formula  symmetry  system  functional  remark  result  expt.
ordered In0.5Al0.5Sb  P3m1  +2.4% biaxial strain in the (0001) plane, other dimensions held  PBE  without LO-TO splitting  highest zone-center phonon frequency 284 cm⁻¹  -
rock-salt VC  Fm-3m  +1% biaxial strain in the (001) plane  rev-vdW-DF2  -  volume 9.0 Å³ per atom  unstrained VC (Fm-3m): volume = 9.14 Å³/atom (diffraction)
AuNi3In4  P3m1  on the lattice of AuPd3In4  PBEsol  -  density of states within about 0.2 eV of the Fermi level 0.766 states/eV per atom  -
Re2Ag  Cmmm  -  PBE  -  lowest optical phonon at the zone centre (negative if imaginary) 51.73 cm⁻¹  -